Calculated properties

AcCuSe2 (actinium copper selenide) (space group P21/c, monoclinic) / r2SCAN meta-GGA / average volume per atom: 26.3 Å³ per atom
Sr2OI2 (space group Ibam, orthorhombic) / r2SCAN meta-GGA / average volume per atom: 32.1 Å³ per atom [measured: volume 31.09 Å³/atom (173 K, diffraction)]
DyNi2Ge2 (dysprosium nickel germanide) (space group I4/mmm, tetragonal) / r2SCAN meta-GGA / average volume per atom: 15.8 Å³ per atom
SrCaBe4As4 (space group P-3m1) / r2SCAN+rVV10 / average volume per atom: 18.2 Å³ per atom
NdIrGe2 (space group Immm) / DFT (PBEsol) / average volume per atom: 19.4 Å³ per atom
intermetallic LiSrHfPd (space group P4/nmm, tetragonal) / r2SCAN meta-GGA / average volume per atom: 24.4 Å³ per atom
intermetallic KRaBaPt (space group P3m1, trigonal) / r2SCAN+rVV10 / average volume per atom: 52.8 Å³ per atom
Ba3AlSnF5 (barium aluminum tin fluoride) (space group R3m, rhombohedral) / DFT-LDA / average volume per atom: 20.8 Å³ per atom
Na2ZrF6 (space group C2/c) / r2SCAN meta-GGA / average volume per atom: 12.9 Å³ per atom [measured: Na2ZrF6 (P21/c): volume 13.34 Å³/atom (diffraction)]
PbHfS3 (lead hafnium sulfide) (space group Pnma, orthorhombic) / r2SCAN+rVV10 / average volume per atom: 23.5 Å³ per atom [measured: volume 23.40 Å³/atom (diffraction)]
KGdO2 (potassium gadolinium oxide) (space group R-3m, rhombohedral) / r2SCAN meta-GGA / average volume per atom: 16.6 Å³ per atom
KSi2H (space group P3m1, trigonal) / r2SCAN+rVV10 / average volume per atom: 19.7 Å³ per atom
Ca6MoH12 (calcium molybdenum hydride) (space group R-3, rhombohedral) / r2SCAN+rVV10 / average volume per atom: 12.7 Å³ per atom
LuZrF7 (lutetium zirconium fluoride) (space group P-1, triclinic) / r2SCAN meta-GGA / average volume per atom: 14.3 Å³ per atom
TaAsS2 (space group R-3m, rhombohedral) / r2SCAN+rVV10 / average volume per atom: 20.8 Å³ per atom
Pb2TlO2Br3 (space group C2/m, monoclinic) / optB86b-vdW / average volume per atom: 25.1 Å³ per atom